DFT results

In experiments on MgH2 (P42/mnm) at ambient pressure, the volume is 10.27 Å³/atom (diffraction). When tetragonal MgH2 (at a pressure of 4.5 GPa) is calculated with TM, the volume is 9.1 Å³/atom.

When cubic SrCaPtAu (#216) is calculated with PET-MAD-S 1.6 (machine-learned potential), the formation energy is -0.82 eV/atom.

When tetragonal Cd2GeS4 (#121) is calculated with r²SCAN, the volume is 25.4 Å³/atom.

When trigonal HfZrTiSe6 (#149) is calculated with rVV10, the lowest optical phonon at the zone centre (negative if imaginary) is 55.80 cm⁻¹.

We ran BEEF-vdW on tetragonal Co8Al3C (#89) (at the lattice parameters of W8Al3C) and found that its net magnetic moment is 0.99 μB/atom.

When orthorhombic Cu2GeSe2Te (#44) is calculated with GAM, the formation energy is -0.11 eV/atom.

When trigonal KPtO6I (#149) is calculated with HSE06, the calculated band gap is 3.88 eV.

When Rb2MgF4 (I4/mmm) is measured, a = 4.055, c = 13.79 Å (K2NiF4 type). When K2NiF4-type Rb2MgF4 (I4/mmm) is calculated with HSE06, the lattice constant a is 4.083 Å, the lattice constant c is 13.90 Å, the density is 3.888 g/cm³, the mean distance to the nearest neighbour is 2.264 Å, the shortest distance from Mg to its first shell of neighbours is 1.998 Å and the longest distance from Mg to its first shell of neighbours is 2.041 Å.

We ran r²SCAN on CaLa2TiO6 (C2/m) and found that its hole mass (harmonic mean over directions) is 1.922 m_e.

When trigonal AlSiCN (#156) is calculated with PET-OMat-S (machine-learned potential), the mean lattice thermal conductivity at 300 K is 246.3 W/(m K), the lattice thermal conductivity across the c axis at 300 K is 267.7 W/(m K), the lattice thermal conductivity along the c axis at 300 K is 203.5 W/(m K) and the mean lattice thermal conductivity at 300 K with a single isotope of each element is 253.3 W/(m K).

When In3AlP2Sb2 (Pmm2) is calculated with r²SCAN, the volume is 28.7 Å³/atom.

We ran r²SCAN on orthorhombic Co2Ni2Ga3Hg (#69) and found that its density is 10.38 g/cm³, its mean distance to the nearest neighbour is 2.553 Å, its lattice constant a is 6.052 Å, its lattice constant b is 8.226 Å, its lattice constant c is 8.291 Å and its mean distance from Ga to its 8 nearest neighbours is 2.560 Å.

When Lu2Mn3NiSn4 (C222) is calculated with GGA-PBEsol, the volume is 19.3 Å³/atom.

We ran r²SCAN on monoclinic ordered Sn0.75Ge0.25S2 (#5) and found that its formation energy is -0.43 eV/atom.

When orthorhombic Rh2Sn3Pb (#42) is calculated with GGA-PBEsol, the formation energy is -0.36 eV/atom.

We ran GGA-PBEsol on Zr2NbAuN (P4/mmm) (remark: without LO-TO splitting) and found that its highest zone-center phonon frequency is 678 cm-1.